First-principles data

According to AMSET without the carriers' screening of phonons (r2SCAN's bands fitted to HSE06's, with spin-orbit coupling), Co3InSnS2 in R-3m has an AMSET electron drift mobility at T = 300 K of 17 cm² V⁻¹ s⁻¹, a maximum n-type power factor at 300 K (AMSET) of 50.8 μW/(cm K²), a Seebeck coefficient calculated with AMSET at 300 K and an electron concentration of 10¹⁹ cm⁻³ of -523 μV K⁻¹, a zT_max (n-type, 300 K, assumed κ_lat) of 0.84, an electron drift mobility along the second-best axis at T = 300 K from AMSET of 11 cm² V⁻¹ s⁻¹ and a polar optical phonon scattering rate of electrons in the pure crystal at 300 K of 49.0 per ps.
According to r2SCAN, O₁₂Pb₄TiZr₃ in Pm, #6 (gap: HSE06, wavelength: 589, thickness: 500) has a theoretical Kane energy at the minimum direct band gap of 3.38 eV.
At the r2SCAN level, a (101̄1)-oriented B₃IrRe₆ surface in P6₃mc, #186 shows a surface energy per unit area of 3.39 J/m².
At the G₀W₀@r2SCAN, with r2SCAN's spin-orbit correction level, Sr3Sn2O7 in Cmc21 (wavelength: 193, thickness: 2000, diameter: 80, bias: 5, gap: G0W0, bands: semilocal) shows a theoretical photodiode E_g of 4.71 eV.
Measurements on BiKMg (P4/nmm) find a band gap of 0.02 eV (single crystal, 5.2 K, scanning tunnelling spectroscopy). According to r2SCAN+rVV10, BiKMg in P4/nmm, #129 has a theoretical energy band gap of 0.98 eV.
At the r2SCAN level, Cu₃Ta in P4/mmm, #123 shows a bulk modulus K of 179 GPa.
According to r2SCAN+rVV10, a (0 1 0)-oriented AuSbTe surface in P1̄, #2 has an electron work function of 4.56 eV.
According to r2SCAN, F₄OTa₂ in Im3̄m, #229 has a bulk modulus K of 124 GPa.
At the r2SCAN level, CuO₄TiZn in Imma, #74 shows a D_calc of 5.32 g/cm3, a ΔE vs. competing phases of 41 meV atom⁻¹ and a cohesive energy per atom of 5.14 eV/atom.
According to r2SCAN+rVV10, KSb₂Se₄ in P1̄, #2 has a D_calc of 4.87 g/cm3, a ΔE vs. competing phases of -3 meV atom⁻¹ and a cohesive energy per atom of 3.05 eV/atom.
According to PBEsol, a (0 0 1)-oriented Ba₂O₉Re₂ surface in P4/nmm, #129 has a surface energy per unit area of 0.36 J/m².
At the r2SCAN level, AcLaO₂Te in Pmmn, #59 shows a r2SCAN high-frequency relative permittivity of 5.91.
At the r2SCAN level, a (0 0 1)-oriented Mo₂Pt surface in Cmcm, #63 shows an electron work function of 4.66 eV.
At the r2SCAN level, B₂Nb₂Ta in P4/mbm, #127 shows a shear modulus G of 186 GPa and an E-modulus of 450 GPa.
According to r2SCAN, quasi-harmonic to first order, Ti3Co2Cd in Fd-3m has a mean linear thermal expansion coefficient at 300 K from r2SCAN of 10.0 ppm/°C, a r2SCAN average linear TEC in the range 300–1000 K of 10.7 ppm/°C, a thermodynamic Gruneisen parameter γ_th at T = 300 K from the r2SCAN meta-GGA of 1.57 and a thermal pressure coefficient αK_T at 300 K calculated with r²SCAN of 4.05 MPa/K.
At the r2SCAN+U, of the electrons alone, at long wavelengths level, O₁₂TeW₃ in R3̄, #148 shows an optical birefringence of 0.013 and an index of refraction (n) of 2.456.